Computed values

Crystal	Symmetry	Functional	Bulk modulus B [GPa]	measured
tetragonal GaPtCoTi	I-4m2	MACE-MPA-0 (machine-learned potential)	184	-
tetragonal Ca4SbTe2Cl	I4/mmm	PET-MAD-S 1.6 (machine-learned potential)	35	-
monoclinic KRb3N4F2	Cm	PET-MAD-S 1.6 (machine-learned potential)	23	-
rhombohedral AuSiAs	R3m	optB88-vdW	63	-
rhombohedral Y5B	R-3m	PBEsol	43	-
alpha-GaAgO2	-	r2SCAN	160	bulk modulus = 169 GPa (3-layer polytype, powder, synchrotron XRD to 9.7 GPa)
tetragonal PdPtNb2	P4/mmm	PET-OMat-S (machine-learned potential)	203	-
CuGaAl	P4/nmm	PBEsol	98	-
VWCr2	Fm-3m	r2SCAN	272	-
tetragonal Ni3Ru	I4/mmm	PET-OMat-S (machine-learned potential)	197	-
tetragonal Pt3Hf5	P-4m2	PBEsol	174	-
orthorhombic Ta2TiSb	Ama2	PET-OMat-S (machine-learned potential)	152	-
BeAgVO4	I-4	SevenNet-l3i5 (machine-learned potential)	62	-
rhombohedral AlGeP	R3m	SevenNet-0 (machine-learned potential)	75	-
tetragonal InZn2Hf3	P4/mmm	HSE06	108	-
rhombohedral WPbF6	R-3	vdW-DF	29	-
Sr3ZnIn2	P4/mmm	PET-OMat-S (machine-learned potential)	27	-
monoclinic SnHf2S6	C2/m	rVV10	37	-
tetragonal Au4ZrMg2Ge	P4/mmm	SevenNet-0 (machine-learned potential)	109	-
tetragonal NiPtRhW	I-4m2	PET-OMat-S (machine-learned potential)	264	-
cubic CoLa3Sb	Pm-3m	MACE-MPA-0 (machine-learned potential)	46	-
Mg4Cu3In	P4/mmm	PBEsol	65	-
orthorhombic InGa3P2Bi2	Amm2	PBEsol	54	-
AgBSiO4	I-4	MACE-MPA-0 (machine-learned potential)	120	-
tetragonal CoCu2I4	I-42m	MACE-MPA-0 (machine-learned potential)	17	-
monoclinic AuKCsP	P2_1/m	PBEsol	22	-
Ir4Sn7Pb	P-43m	PBEsol	122	-
trigonal AlNi2Si2	P-3m1	MACE-MPA-0 (machine-learned potential)	151	-
cubic Ti2CuRu	Fm-3m	r2SCAN	185	-
cubic RhMgNaH6	F-43m	PBEsol	53	-
V3CoIr2	C2/m	PBEsol	280	-
tetragonal GaCu2LaGe	I4mm	PBEsol	102	-